Calculated properties

Q: What does PBE0+SOC give for ordered Mg0.5Zn0.5S0.75Te0.25 [Amm2, #38]?
A: The calculated smallest direct gap is 2.577 eV, the shear modulus (Hill average) is 23.49 GPa, the Young's modulus (Hill average) is 62.05 GPa, the Poisson's ratio (Hill average) is 0.321, the longitudinal speed of sound in a polycrystal is 5.008 km/s and the transverse speed of sound in a polycrystal is 2.571 km/s.

As measured, FeAlO3 (orthorhombic, Pna21) has a saturation moment per atom of 0.08 μB (powder, approximate, spontaneous magnetization per Fe).
Q: What does optB88-vdW give for FeAlO3 [Amm2, #38] (remark: not the ground state)?
A: The net moment is 0.67 μB per atom.

Task: estimate the PBEsol result for Hg2SeTe [Pmc21] (remark: doubtful).
Answer: mean distance to the nearest neighbour 2.701 Å

Task: estimate the r2SCAN+D3(BJ) result for Cu2GeCl6 [R-3, #148] (at the lattice parameters of Cu2SnCl6).
Answer: calculated band gap 0.60 eV

In experiments on Mg0.25Zn0.75O (alloy, wurtzite, P63mc), the band gap is 3.8 eV (film, 300 K, optical absorption).
Task: estimate the vdW-DF2 result for ordered Mg0.25Zn0.75O [P-4m2, #115] (+3% biaxial strain in (001), no Poisson relaxation).
Answer: calculated smallest direct gap 1.042 eV

Task: estimate the EAM (force field) result for AlNiCo2 [P4/mmm, #123] (pressurized to 3 GPa) (remark: doubtful: it relaxed to a cell whose proportions differ from the given one's by over 8%).
Answer: lowest optical phonon at the zone centre (negative if imaginary) 186.7 cm⁻¹

Task: estimate the PBEsol result for Sn2Ir2Mg [P-3m1, #164] (ε_biax = +0.75% in the (11-20) plane).
Answer: volume 18.8 Å³ per atom

Task: estimate the PET-MAD-S 1.6 (machine-learned potential) result for K2CaMgF6 [Fm-3m].
Answer: bulk modulus 64 GPa